Relaxed structures from a DFT study of interstitial O in Bi2Se3 (R-3m)

They can include metastable forms and reference structures, such as a clean host or a free molecule. Learned potentials proposed many of the starting structures, and made any amorphous part.

A periodic cell (Bi20OSe30, charge -2), relaxed in r2SCAN+rVV10:
51
Lattice="-10.3616 3.5894 0 -4.1447 -4.7858 -9.76 -6.217 -5.9823 9.76" pbc="T T T"
Bi -12.412 -2.5 -7.895
Bi -8.264 -2.358 -7.822
Se -14.498 -3.633 -6.336
Se -10.353 -3.64 -6.328
Se -6.221 -3.579 -6.266
Se -12.425 -0.35 -6.209
Se -8.351 -4.799 -3.555
Se -16.552 -4.818 -3.527
Se -12.481 -4.759 -3.489
Se -14.496 -1.179 -3.487
Se -10.364 -1.218 -3.473
Se -6.213 -1.229 -3.459
Bi -18.634 -5.973 -1.98
Bi -10.366 -5.979 -1.968
Bi -6.249 -5.995 -1.992
Bi -14.496 -5.962 -1.88
Bi -12.442 -2.398 -1.901
Bi -8.313 -2.435 -1.934
Bi -4.166 -2.408 -1.905
Bi -10.361 1.221 -1.943
Se -8.31 -7.182 -0.22
Se -14.631 -3.545 -0.061
Se -8.268 -0.091 -0.067
Se -12.331 0.046 -0.065
Se -16.597 -7.153 -0.018
Se -12.42 -7.176 0.009
Se -20.672 -7.141 -0.031
Se -10.363 -3.646 -0.017
Se -6.238 -3.64 -0.032
Se -4.133 0.004 0.006
Bi -14.419 -1.115 1.845
Bi -12.582 -4.754 1.893
Bi -10.307 -1.274 1.894
Bi -6.221 -1.266 1.91
Bi -2.009 -1.114 1.902
Bi -10.131 -8.242 2.147
Bi -8.305 -5.053 2.134
Bi -16.815 -4.648 2.125
O -8.291 -7.166 2.824
Se -4.079 -2.355 3.437
Se -12.415 -2.348 3.438
Se -14.549 -5.964 3.5
Se -5.894 -5.787 3.536
Se -8.271 -2.386 3.495
Se -10.691 -5.801 3.561
Se -14.451 -3.637 6.242
Se -8.296 -7.177 6.269
Se -10.347 -3.574 6.312
Se -6.254 -3.607 6.256
Bi -12.426 -4.767 7.841
Bi -8.277 -4.788 7.866

A periodic cell (Bi20OSe30), relaxed in r2SCAN+rVV10 with forces of up to 0.11 eV/Å left:
51
Lattice="-10.3616 3.5894 0 -4.1447 -4.7858 -9.76 -6.217 -5.9823 9.76" pbc="T T T"
Bi -12.458 -2.374 -7.897
Bi -8.217 -2.541 -7.619
O -5.884 -3.36 -7.41
Se -12.465 0.023 -6.36
Se -14.492 -3.56 -6.303
Se -10.494 -3.595 -6.306
Se -6.807 -3.917 -5.575
Se -16.576 -4.776 -3.565
Se -8.239 -4.759 -3.594
Se -12.446 -4.764 -3.521
Se -14.417 -1.157 -3.529
Se -10.355 -1.198 -3.539
Se -6.192 -1.164 -3.507
Bi -18.634 -6.011 -1.957
Bi -14.537 -5.975 -2.012
Bi -10.469 -6.039 -1.955
Bi -6.145 -5.974 -2.016
Bi -12.397 -2.358 -1.952
Bi -8.269 -2.34 -1.982
Bi -10.354 1.222 -1.979
Bi -4.124 -2.369 -1.941
Se -12.371 -7.104 -0.151
Se -8.197 -7.124 -0.141
Se -14.502 -3.615 -0.09
Se -6.219 -3.582 -0.058
Se -8.308 -0.021 -0.052
Se -16.485 -7.217 0.013
Se -10.34 -3.582 -0.045
Se -4.15 0.006 0.016
Se -12.418 0.116 0.017
Bi -10.275 -8.324 1.7
Bi -14.513 -1.214 1.849
Bi -16.551 -4.822 1.867
Bi -12.416 -4.773 1.878
Bi -8.274 -4.791 1.879
Bi -10.381 -1.175 1.879
Bi -6.259 -1.228 1.891
Bi -2.124 -1.055 2.105
Se -14.475 -5.963 3.45
Se -10.37 -6.008 3.401
Se -6.206 -5.996 3.416
Se -4.218 -2.49 3.429
Se -12.438 -2.382 3.43
Se -8.317 -2.406 3.444
Se -8.292 -7.181 6.222
Se -14.477 -3.6 6.232
Se -10.371 -3.622 6.223
Se -6.232 -3.641 6.258
Bi -12.407 -4.758 7.821
Bi -8.303 -4.817 7.806
Se -16.557 -2.402 9.649

A periodic cell (Bi20OSe30), relaxed in r2SCAN+rVV10 with forces of up to 0.16 eV/Å left:
51
Lattice="-10.3616 3.5894 0 -4.1447 -4.7858 -9.76 -6.217 -5.9823 9.76" pbc="T T T"
Bi -8.3 -2.465 -7.798
Bi -12.466 -2.436 -7.814
Se -14.501 -3.594 -6.23
Se -10.382 -3.61 -6.244
Se -6.238 -3.627 -6.225
Se -12.473 -0.051 -6.231
Se -16.577 -4.823 -3.439
Se -12.428 -4.816 -3.429
Se -8.306 -4.805 -3.424
Se -6.186 -1.255 -3.407
Se -14.547 -1.244 -3.411
Se -10.399 -1.244 -3.44
O -2.322 -1.785 -2.426
Bi -10.411 1.243 -2.017
Bi -18.616 -6.026 -1.877
Bi -14.487 -6.015 -1.882
Bi -6.255 -6.039 -1.875
Bi -12.467 -2.426 -1.873
Bi -8.324 -2.393 -1.873
Bi -10.359 -5.973 -1.844
Bi -4.258 -2.534 -1.715
Se -12.446 -7.298 -0.03
Se -16.573 -7.18 0.042
Se -8.365 0.008 -0.01
Se -10.369 3.55 -0.006
Se -8.31 -7.225 0.071
Se -6.314 -3.681 0.139
Se -14.541 -3.626 0.056
Se -10.371 -3.594 0.07
Se -12.505 -0.108 0.148
Se -4.143 -0.053 0.074
Bi -6.219 -1.21 1.949
Bi -2.073 -1.211 1.943
Bi -10.391 -8.432 1.957
Bi -16.606 -4.846 2.001
Bi -12.473 -4.848 1.959
Bi -8.353 -4.828 2.026
Bi -14.448 -1.202 1.984
Bi -10.35 -1.233 2.004
Se -14.515 -6.026 3.529
Se -10.458 -6.05 3.533
Se -12.428 -2.452 3.528
Se -8.293 -2.419 3.548
Se -4.138 -2.376 3.51
Se -6.267 -6.008 3.588
Se -7.769 -6.925 5.715
Se -14.371 -3.634 6.327
Se -10.359 -3.612 6.278
Se -6.147 -3.515 6.303
Bi -8.193 -4.839 7.627
Bi -12.382 -4.836 7.877

A periodic cell (Bi20OSe30), relaxed in r2SCAN+rVV10 with forces of up to 0.25 eV/Å left:
51
Lattice="-10.3616 3.5894 0 -4.1447 -4.7858 -9.76 -6.217 -5.9823 9.76" pbc="T T T"
Bi -12.444 -2.403 -7.816
Bi -8.311 -2.445 -7.809
Se -14.524 -3.6 -6.268
Se -10.393 -3.61 -6.261
Se -6.24 -3.618 -6.269
Se -12.471 -0.006 -6.255
Se -16.625 -4.801 -3.465
Se -12.512 -4.799 -3.496
Se -8.33 -4.782 -3.469
Se -14.603 -1.202 -3.498
Se -10.418 -1.216 -3.474
Se -6.238 -1.197 -3.45
Bi -10.422 -5.991 -1.955
Bi -12.516 -2.385 -1.954
Bi -18.691 -5.979 -1.916
Bi -14.547 -5.957 -1.897
Bi -6.272 -5.985 -1.901
Bi -8.325 -2.406 -1.898
Bi -4.203 -2.429 -1.894
Bi -10.422 1.171 -1.926
Se -8.386 -7.214 -0.056
Se -10.482 -3.565 -0.061
Se -12.465 -7.185 0.01
Se -14.568 -3.579 0.025
Se -6.257 -3.611 0.019
Se -12.465 -0.043 0.032
Se -8.278 0.007 0.017
Se -4.173 -0.039 -0.014
Se -0.03 -0.02 0.013
Se -16.617 -7.109 0.066
Bi -8.478 -4.766 1.784
Bi -10.392 -8.398 1.936
Bi -12.511 -4.856 1.939
Bi -10.342 -1.194 1.902
Bi -6.229 -1.249 1.938
Bi -2.065 -1.23 1.939
Bi -16.632 -4.771 1.974
Bi -14.459 -1.277 2.162
O -6.987 -6.199 2.593
Se -14.505 -6.096 3.49
Se -10.423 -5.981 3.467
Se -12.327 -2.408 3.519
Se -8.297 -2.447 3.473
Se -4.132 -2.384 3.532
Se -16.082 -2.65 4.003
Se -8.342 -7.21 6.287
Se -14.503 -3.631 6.311
Se -10.376 -3.6 6.31
Se -6.263 -3.606 6.277
Bi -8.311 -4.806 7.843
Bi -12.402 -4.813 7.866

A periodic cell (Bi20OSe30, charge -2), relaxed in r2SCAN+rVV10 with forces of up to 0.14 eV/Å left:
51
Lattice="-10.3616 3.5894 0 -4.1447 -4.7858 -9.76 -6.217 -5.9823 9.76" pbc="T T T"
Bi -12.469 -2.415 -7.933
Bi -8.266 -2.242 -7.775
Se -14.524 -3.604 -6.37
Se -10.432 -3.623 -6.359
Se -12.555 -0.037 -6.426
Se -6.226 -3.561 -6.272
Se -8.401 -4.868 -3.511
Se -12.488 -4.795 -3.519
Se -14.5 -1.235 -3.491
Se -6.206 -1.197 -3.546
Se -16.432 -4.874 -3.437
Se -10.467 -1.314 -3.407
Bi -10.53 -6.174 -1.979
Bi -18.555 -5.998 -2.003
Bi -4.087 -2.385 -2.028
Bi -6.191 -6.062 -1.944
Bi -8.416 -2.585 -1.923
Bi -12.496 -2.462 -1.865
Bi -10.373 1.156 -1.939
Bi -14.263 -6.164 -1.822
O -12.393 -7.432 -1.364
Se -8.338 -7.216 -0.059
Se -10.325 -3.618 -0.06
Se -6.199 -3.613 -0.062
Se -12.42 0.015 -0.056
Se -4.068 0.091 -0.078
Se -16.574 -7.218 -0.032
Se -14.625 -3.575 -0.037
Se -8.255 -0.069 -0.048
Se -12.505 -6.17 1.198
Bi -16.656 -4.819 1.84
Bi -8.251 -4.791 1.818
Bi -14.511 -1.245 1.796
Bi -10.321 -1.248 1.813
Bi -6.154 -1.168 1.832
Bi -10.474 -8.235 1.879
Bi -2.057 -1.16 1.866
Se -6.163 -5.993 3.377
Se -8.241 -2.396 3.39
Se -4.102 -2.383 3.383
Se -12.414 -2.248 3.399
Se -9.829 -6.186 3.675
Bi -12.48 -5.078 3.669
Se -15.135 -6.18 3.773
Se -6.055 -3.634 6.099
Se -8.202 -7.419 6.184
Se -14.488 -3.637 6.234
Se -10.468 -3.627 6.18
Bi -8.23 -4.693 7.639
Bi -12.436 -4.856 7.84
Se -6.264 -5.934 9.648

A periodic cell (Bi38OSe57), relaxed in r2SCAN+rVV10:
96
Lattice="-4.1447 9.5717 -9.76 -14.5063 3.5894 0 -4.1447 11.9646 9.76" pbc="T T T"
Bi -16.593 11.931 -7.871
Bi -12.465 11.997 -7.826
Bi -8.324 11.96 -7.827
Se -4.147 7.146 -6.308
Se -6.242 10.747 -6.289
Se -14.518 10.758 -6.303
Se -10.378 10.763 -6.29
Se -16.651 14.246 -6.306
Se -12.424 14.364 -6.255
Se -8.31 14.366 -6.311
Se -16.556 16.79 -3.551
Se -6.218 5.946 -3.497
Se -4.098 9.531 -3.463
Se -12.449 9.565 -3.457
Se -8.328 9.555 -3.48
Se -6.204 13.148 -3.492
Se -14.52 13.169 -3.469
Se -10.374 13.177 -3.49
Se -8.282 16.752 -3.476
Se -10.381 5.981 -3.45
Se -16.543 9.564 -3.426
Se -12.39 16.744 -3.447
Bi -6.229 8.317 -1.968
Bi -8.327 11.97 -1.968
Bi -12.418 4.822 -1.853
Bi -8.291 4.795 -1.915
Bi -4.128 4.793 -1.917
Bi -14.473 8.384 -1.86
Bi -10.361 8.378 -1.901
Bi -16.544 11.965 -1.89
Bi -12.428 11.962 -1.927
Bi -18.706 15.505 -1.923
Bi -14.457 15.552 -1.921
Bi -10.32 15.557 -1.914
Bi -6.192 15.551 -1.934
Bi -8.266 19.146 -1.922
Bi -16.544 19.204 -1.913
Bi -12.404 19.162 -1.908
Se -8.266 7.144 -0.067
Se -10.387 10.817 -0.071
Se -6.091 10.826 -0.125
Se -6.224 3.595 0.008
Se -2.09 3.582 0
Se -4.18 7.195 -0.028
Se -16.537 14.346 0.01
Se -8.261 14.335 -0.016
Se -12.449 14.363 -0.02
Se -14.508 17.949 -0.012
Se -10.351 17.94 -0.001
Se -18.629 17.952 -0.025
Se -20.726 21.491 -0.024
Se -16.573 21.545 0.01
Se -12.431 21.531 0.005
Se -8.311 21.526 0.002
Se -10.358 3.724 0.109
Se -12.423 7.188 0.083
Se -14.396 10.716 0.089
Bi -8.208 9.615 1.684
Bi -14.552 5.959 1.923
Bi -6.243 5.986 1.907
Bi -16.607 9.567 1.879
Bi -4.113 9.558 1.933
Bi -14.488 13.123 1.915
Bi -10.36 13.134 1.898
Bi -6.204 13.19 1.923
Bi -16.569 16.739 1.912
Bi -12.448 16.734 1.917
Bi -8.304 16.731 1.905
Bi -18.648 20.33 1.909
Bi -14.51 20.336 1.927
Bi -10.38 20.321 1.928
Bi -10.429 6.112 2.161
Bi -12.331 9.455 2.161
O -9.948 8.626 2.469
Se -6.267 8.405 3.4
Se -8.287 11.917 3.392
Se -10.365 15.534 3.445
Se -14.633 8.377 3.451
Se -16.576 11.954 3.466
Se -12.398 11.971 3.497
Se -14.5 15.543 3.46
Se -6.211 15.549 3.467
Se -18.64 15.551 3.457
Se -16.58 19.137 3.459
Se -12.442 19.123 3.471
Se -10.912 8.054 4.227
Se -14.488 10.842 6.321
Se -10.334 10.811 6.312
Se -6.207 10.773 6.293
Se -16.562 14.402 6.337
Se -12.44 14.35 6.307
Se -8.281 14.365 6.291
Se -18.633 17.962 6.329
Bi -6.197 13.167 7.837
Bi -14.491 13.208 7.88
Bi -10.336 13.199 7.851

A periodic cell (Bi38OSe57, charge -2), relaxed in r2SCAN+rVV10:
96
Lattice="-4.1447 9.5717 -9.76 -14.5063 3.5894 0 -4.1447 11.9646 9.76" pbc="T T T"
Bi -12.463 11.924 -7.858
Bi -8.271 11.936 -7.865
Bi -16.577 11.959 -7.839
Se -4.142 7.158 -6.295
Se -14.517 10.743 -6.29
Se -10.36 10.767 -6.299
Se -6.21 10.752 -6.293
Se -12.46 14.302 -6.299
Se -8.29 14.305 -6.302
Se -16.577 14.358 -6.292
Se -6.213 5.942 -3.507
Se -10.344 5.989 -3.488
Se -16.585 9.588 -3.468
Se -12.431 9.576 -3.481
Se -8.311 9.563 -3.523
Se -4.138 9.557 -3.521
Se -14.535 13.143 -3.487
Se -10.406 13.17 -3.511
Se -6.243 13.18 -3.519
Se -12.454 16.716 -3.497
Se -8.28 16.727 -3.473
Se -16.615 16.754 -3.532
Bi -6.218 8.388 -1.957
Bi -8.293 11.961 -1.953
Bi -18.677 15.545 -1.961
Bi -14.561 15.542 -1.952
Bi -12.427 19.124 -1.992
Bi -12.411 4.789 -1.941
Bi -8.274 4.801 -1.922
Bi -4.149 4.813 -1.904
Bi -14.506 8.397 -1.923
Bi -10.339 8.391 -1.911
Bi -16.599 11.983 -1.899
Bi -12.427 11.968 -1.918
Bi -10.369 15.53 -1.923
Bi -6.223 15.525 -1.899
Bi -16.609 19.102 -1.937
Bi -8.287 19.138 -1.95
Se -6.247 10.758 -0.199
Se -6.222 3.49 -0.056
Se -12.521 14.395 -0.061
Se -14.443 17.99 -0.076
Se -10.364 3.583 -0.009
Se -2.069 3.589 -0.006
Se -12.433 7.177 -0.01
Se -8.278 7.191 -0.012
Se -4.185 7.203 0.005
Se -14.525 10.78 0.004
Se -10.35 10.767 -0.008
Se -8.292 14.319 -0.005
Se -16.645 14.377 -0.011
Se -18.672 17.906 0.002
Se -10.336 17.953 -0.032
Se -20.722 21.524 0.004
Se -16.575 21.503 -0.02
Se -12.4 21.52 -0.045
Bi -6.23 5.881 1.881
Bi -14.499 5.995 1.922
Bi -10.342 6.028 1.934
Bi -16.608 9.62 1.936
Bi -12.394 9.569 1.943
Bi -14.607 13.155 1.927
Bi -10.468 13.192 1.876
Bi -8.257 16.686 1.93
Bi -16.51 16.79 1.875
Bi -12.424 16.762 1.884
Bi -18.691 20.274 1.932
Bi -10.343 20.317 1.901
Bi -14.496 20.355 1.888
Bi -8.072 9.7 2.16
Bi -4.394 9.698 2.158
Bi -6.234 12.885 2.161
O -6.23 10.764 2.829
Se -14.519 8.384 3.463
Se -10.384 8.363 3.513
Se -16.592 11.958 3.522
Se -12.502 11.978 3.457
Se -14.466 15.573 3.455
Se -10.394 15.568 3.459
Se -6.221 15.558 3.523
Se -12.425 19.143 3.459
Se -16.537 19.173 3.459
Se -6.23 8.013 3.589
Se -8.615 12.134 3.584
Se -18.35 15.73 3.587
Se -10.386 10.717 6.241
Se -6.169 10.784 6.221
Se -14.521 10.749 6.279
Se -12.437 14.342 6.263
Se -16.545 14.35 6.272
Se -8.276 14.374 6.276
Se -18.625 17.981 6.275
Bi -14.488 13.144 7.828
Bi -10.36 13.127 7.786
Bi -6.207 13.166 7.806
Se -18.637 15.554 9.743

A periodic cell (Bi38OSe57), relaxed in r2SCAN+rVV10:
96
Lattice="-4.1447 9.5717 -9.76 -14.5063 3.5894 0 -4.1447 11.9646 9.76" pbc="T T T"
Bi -16.589 11.935 -7.846
Bi -12.454 11.998 -7.809
Bi -8.315 11.963 -7.811
Se -4.147 7.149 -6.276
Se -6.245 10.745 -6.255
Se -14.514 10.759 -6.277
Se -10.376 10.766 -6.261
Se -16.655 14.253 -6.269
Se -8.31 14.368 -6.28
Se -12.431 14.372 -6.233
Se -6.214 5.948 -3.516
Se -10.375 5.979 -3.473
Se -8.32 9.547 -3.506
Se -4.109 9.532 -3.493
Se -16.551 9.561 -3.462
Se -12.444 9.559 -3.481
Se -6.209 13.147 -3.516
Se -14.508 13.163 -3.486
Se -10.37 13.168 -3.514
Se -12.388 16.749 -3.484
Se -16.495 16.814 -3.531
Se -8.278 16.753 -3.501
Bi -6.23 8.322 -1.97
Bi -8.324 11.96 -1.977
Bi -18.711 15.505 -1.961
Bi -12.428 4.81 -1.879
Bi -8.29 4.797 -1.924
Bi -4.134 4.785 -1.931
Bi -14.487 8.377 -1.884
Bi -10.364 8.374 -1.912
Bi -16.556 11.962 -1.912
Bi -12.42 11.952 -1.934
Bi -14.445 15.547 -1.923
Bi -6.199 15.548 -1.94
Bi -10.327 15.557 -1.935
Bi -8.276 19.144 -1.935
Bi -16.543 19.21 -1.918
Bi -12.411 19.157 -1.925
Se -8.257 7.169 -0.057
Se -10.356 10.81 -0.061
Se -6.093 10.825 -0.136
Se -6.221 3.595 0.011
Se -2.087 3.58 0.005
Se -4.174 7.189 -0.021
Se -8.265 14.337 -0.016
Se -16.552 14.353 0.001
Se -12.435 14.358 -0.011
Se -18.629 17.942 -0.03
Se -10.353 17.941 -0.001
Se -14.5 17.953 -0.007
Se -20.727 21.5 -0.021
Se -12.431 21.532 0.005
Se -8.309 21.528 0.006
Se -16.573 21.553 0.011
Se -10.36 3.698 0.094
Se -12.435 7.183 0.069
Se -14.416 10.726 0.079
Bi -8.212 9.614 1.747
Bi -14.547 5.963 1.943
Bi -6.235 5.992 1.923
Bi -16.602 9.57 1.907
Bi -4.119 9.567 1.937
Bi -14.491 13.139 1.929
Bi -10.348 13.14 1.921
Bi -6.198 13.182 1.924
Bi -16.563 16.746 1.926
Bi -12.439 16.74 1.937
Bi -8.297 16.735 1.922
Bi -18.645 20.331 1.922
Bi -14.505 20.34 1.942
Bi -10.373 20.324 1.945
Bi -10.435 6.089 2.147
Bi -12.363 9.467 2.146
O -9.99 8.608 2.42
Se -8.281 11.938 3.443
Se -14.63 8.375 3.493
Se -6.252 8.395 3.451
Se -16.579 11.967 3.489
Se -12.406 11.976 3.514
Se -10.364 15.539 3.48
Se -6.211 15.544 3.486
Se -18.642 15.555 3.482
Se -14.505 15.553 3.489
Se -16.583 19.14 3.486
Se -12.444 19.129 3.5
Se -10.924 8.056 4.194
Se -14.49 10.827 6.29
Se -10.329 10.81 6.278
Se -6.205 10.77 6.265
Se -16.567 14.39 6.3
Se -12.438 14.353 6.282
Se -8.279 14.361 6.263
Se -18.635 17.956 6.297
Bi -10.342 13.194 7.834
Bi -6.204 13.161 7.822
Bi -14.501 13.197 7.854

A periodic cell (Bi20OSe30, charge -2), relaxed in r2SCAN+rVV10:
51
Lattice="-10.3616 3.5894 0 -4.1447 -4.7858 -9.76 -6.217 -5.9823 9.76" pbc="T T T"
O -6.187 -3.618 -8.811
Bi -8.04 -2.54 -7.853
Bi -12.293 -2.431 -7.815
Se -10.247 -3.651 -6.28
Se -14.442 -3.523 -6.321
Se -12.407 -0.017 -6.315
Se -6.176 -3.568 -5.91
Se -16.58 -4.747 -3.557
Se -12.429 -4.768 -3.531
Se -8.284 -4.794 -3.507
Se -14.486 -1.256 -3.489
Se -10.37 -1.252 -3.528
Se -6.234 -1.169 -3.523
Bi -18.622 -5.996 -1.974
Bi -14.503 -5.951 -1.977
Bi -10.373 -5.976 -1.958
Bi -8.297 -2.388 -1.955
Bi -4.167 -2.399 -1.967
Bi -10.354 1.191 -1.983
Bi -6.24 -6.001 -1.941
Bi -12.433 -2.385 -1.924
Se -12.444 -6.878 -0.074
Se -4.427 -0.138 -0.087
Se -10.071 3.427 -0.079
Se -16.496 -7.189 -0.023
Se -8.322 -7.198 -0.025
Se -6.254 -3.616 -0.015
Se -14.516 -3.543 -0.023
Se -10.339 -3.545 -0.011
Se -8.307 -0.03 -0.024
Se -12.45 0.057 -0.022
Bi -10.556 -8.523 1.914
Bi -16.58 -4.818 1.89
Bi -8.34 -4.833 1.9
Bi -14.517 -1.143 1.908
Bi -10.366 -1.134 1.911
Bi -2.042 -0.954 1.94
Bi -12.448 -4.712 1.955
Bi -6.272 -1.254 1.96
Se -14.486 -5.973 3.422
Se -10.412 -5.99 3.439
Se -6.23 -5.98 3.44
Se -8.378 -2.426 3.495
Se -4.166 -2.361 3.464
Se -12.443 -2.292 3.498
Se -14.544 -3.564 6.19
Se -8.309 -7.095 6.385
Se -10.28 -3.636 6.392
Se -6.304 -3.645 6.398
Bi -12.45 -4.756 7.787
Bi -8.281 -4.793 8.281

A periodic cell (Bi20OSe30, charge -2), relaxed in r2SCAN+rVV10 with forces of up to 0.26 eV/Å left:
51
Lattice="-10.3616 3.5894 0 -4.1447 -4.7858 -9.76 -6.217 -5.9823 9.76" pbc="T T T"
Se -14.464 -1.219 -9.704
Bi -8.223 -2.343 -7.871
Bi -12.417 -2.393 -7.774
Se -14.487 -3.616 -6.307
Se -6.17 -3.546 -6.278
Se -12.456 0.053 -6.258
Se -10.308 -3.284 -6.138
O -10.497 -6.316 -4.856
Se -12.76 -4.601 -3.539
Se -8.017 -4.61 -3.521
Se -16.606 -4.803 -3.379
Se -10.358 -1.184 -3.4
Se -14.532 -1.146 -3.414
Se -6.237 -1.142 -3.406
Bi -10.389 -5.993 -2.809
Bi -14.542 -5.972 -1.853
Bi -12.471 -2.359 -1.896
Bi -18.659 -6.029 -1.842
Bi -6.229 -5.924 -1.808
Bi -8.266 -2.362 -1.807
Bi -4.182 -2.367 -1.839
Bi -10.32 1.174 -1.826
Se -10.392 -3.635 -0.056
Se -8.322 -7.185 -0.043
Se -12.393 -7.148 -0.013
Se -14.505 -3.576 0.046
Se -12.494 0.046 0.012
Se -16.564 -7.175 0.089
Se -6.254 -3.558 0.085
Se -8.273 -0.002 0.108
Se -4.242 -0.054 0.172
Bi -10.41 -1.281 1.832
Bi -10.369 -8.357 1.9
Bi -12.452 -4.808 1.928
Bi -8.371 -4.8 1.85
Bi -16.645 -4.734 1.906
Bi -2.026 -1.207 1.946
Bi -14.52 -1.19 1.971
Bi -6.205 -1.19 2.844
Se -10.387 -6.011 3.483
Se -14.509 -5.931 3.469
Se -6.271 -5.946 3.473
Se -8.651 -2.552 3.504
Se -12.466 -2.415 3.477
Se -3.806 -2.513 3.62
Se -8.327 -7.212 6.391
Se -6.267 -3.99 6.359
Se -14.474 -3.651 6.353
Se -10.362 -3.628 6.399
Bi -8.344 -4.867 8.021
Bi -12.426 -4.805 7.968

A periodic cell (Bi20OSe30, charge -2), relaxed in r2SCAN+rVV10:
51
Lattice="-10.3616 3.5894 0 -4.1447 -4.7858 -9.76 -6.217 -5.9823 9.76" pbc="T T T"
Se -4.145 -4.754 -9.702
Bi -8.295 -2.469 -7.947
Bi -12.415 -2.404 -7.825
Se -6.515 -3.769 -6.271
Se -14.537 -3.579 -6.334
Se -10.354 -3.623 -6.318
Se -12.092 -0.148 -6.178
O -4.215 -2.399 -4.886
Se -6.555 -1.031 -3.56
Se -14.556 -1.554 -3.52
Se -12.399 -4.854 -3.45
Se -16.589 -4.829 -3.422
Se -8.302 -4.824 -3.423
Se -10.379 -1.202 -3.419
Bi -4.169 -2.403 -2.815
Bi -18.658 -5.953 -1.884
Bi -14.45 -6.023 -1.867
Bi -10.344 -6.004 -1.851
Bi -12.444 -2.421 -1.92
Bi -8.328 -2.381 -1.895
Bi -6.267 -6.048 -1.82
Bi -10.348 1.263 -1.832
Se -6.136 -3.541 -0.105
Se -12.459 -0.009 -0.091
Se -4.136 -0.043 -0.086
Se -16.607 -7.154 -0.014
Se -14.482 -3.605 -0.01
Se -10.371 -3.582 0.011
Se -8.261 -0.011 0.019
Se -12.399 -7.178 0.07
Se -8.356 -7.223 0.101
Bi -8.218 -4.717 1.814
Bi -14.511 -1.175 1.844
Bi -2.123 -1.222 1.814
Bi -16.527 -4.798 1.898
Bi -12.404 -4.765 1.917
Bi -10.413 -1.161 1.858
Bi -6.199 -1.219 1.879
Bi -10.322 -8.365 2.805
Se -14.469 -5.992 3.412
Se -6.183 -5.941 3.421
Se -4.142 -2.43 3.441
Se -12.457 -2.335 3.448
Se -8.267 -2.346 3.416
Se -10.28 -5.63 3.512
Se -7.988 -7.016 6.241
Se -10.341 -3.599 6.318
Se -14.505 -3.545 6.313
Se -6.21 -3.549 6.311
Bi -12.453 -4.766 7.83
Bi -8.24 -4.761 7.922

A periodic cell (Bi38OSe57), relaxed in r2SCAN+rVV10 with forces of up to 0.10 eV/Å left:
96
Lattice="-4.1447 9.5717 -9.76 -14.5063 3.5894 0 -4.1447 11.9646 9.76" pbc="T T T"
Bi -8.289 11.941 -7.864
Bi -16.612 11.96 -7.89
Bi -12.445 11.952 -7.842
Se -4.128 7.187 -6.299
Se -14.532 10.774 -6.328
Se -10.353 10.791 -6.282
Se -6.205 10.768 -6.318
Se -12.445 14.347 -6.295
Se -8.289 14.341 -6.316
Se -16.597 14.35 -6.326
Se -10.337 5.999 -3.474
Se -6.204 5.995 -3.477
Se -16.573 9.589 -3.459
Se -12.426 9.6 -3.461
Se -8.285 9.587 -3.473
Se -4.149 9.582 -3.464
Se -14.521 13.154 -3.47
Se -10.365 13.171 -3.457
Se -6.225 13.168 -3.466
Se -16.595 16.749 -3.463
Se -8.332 16.736 -3.49
Se -12.472 16.741 -3.412
Bi -8.382 19.204 -2.065
Bi -12.373 4.778 -1.929
Bi -8.252 4.788 -1.939
Bi -4.123 4.783 -1.93
Bi -14.487 8.432 -1.889
Bi -10.345 8.389 -1.928
Bi -6.217 8.385 -1.928
Bi -16.591 11.977 -1.91
Bi -12.424 11.981 -1.911
Bi -8.281 11.977 -1.92
Bi -14.536 15.511 -1.923
Bi -18.664 15.564 -1.913
Bi -10.373 15.56 -1.906
Bi -6.241 15.579 -1.923
Bi -16.604 19.154 -1.939
Bi -12.535 19.035 -1.709
Se -2.068 3.505 -0.093
Se -20.823 21.58 -0.072
Se -10.349 3.603 -0.009
Se -6.213 3.584 -0.011
Se -12.42 7.186 -0.011
Se -8.293 7.182 -0.009
Se -4.159 7.19 0.008
Se -14.513 10.803 0.016
Se -10.374 10.772 -0.001
Se -6.224 10.765 0.01
Se -16.619 14.345 0.03
Se -8.285 14.349 0.013
Se -12.468 14.371 0.015
Se -18.688 17.957 -0.014
Se -16.533 21.521 0.013
Se -12.435 21.535 0.025
Se -14.628 17.88 0.103
Se -10.341 17.884 0.08
Bi -14.52 5.952 1.865
Bi -10.38 5.982 1.92
Bi -6.241 5.952 1.913
Bi -16.601 9.536 1.89
Bi -4.184 9.538 1.94
Bi -12.461 9.564 1.918
Bi -8.32 9.556 1.913
Bi -14.542 13.166 1.944
Bi -10.405 13.152 1.914
Bi -6.255 13.16 1.928
Bi -8.297 16.745 1.936
Bi -16.568 16.783 1.935
Bi -18.673 20.341 1.893
Bi -10.362 20.329 1.898
Bi -14.489 20.379 1.936
Bi -12.415 16.734 1.975
Se -14.527 8.336 3.43
Se -8.335 11.968 3.448
Se -6.254 8.339 3.465
Se -10.379 8.375 3.465
Se -16.603 11.909 3.454
Se -12.449 11.957 3.472
Se -10.36 15.534 3.494
Se -6.191 15.547 3.467
Se -18.678 15.55 3.544
Se -14.53 15.558 3.498
Se -16.616 19.183 3.458
Se -12.404 19.156 3.475
Se -5.729 11.072 5.654
Se -8.291 14.387 6.248
Se -10.296 10.735 6.343
Se -14.516 10.771 6.291
Se -16.453 14.347 6.306
Se -12.401 14.343 6.306
Se -18.564 18.07 6.266
O -6.522 10.217 7.232
Bi -6.097 13.154 7.57
Bi -10.313 13.149 7.849
Bi -14.471 13.165 7.854
Se -4.156 11.956 9.688
